Calculated properties

Formula  Symmetry  Functional  Volume [Å³ per atom]  experiment
BiF3  Pnma  r2SCAN+D4  13.6  BiF3 (Fm-3m): volume = 12.09 Å³/atom (295 K, diffraction)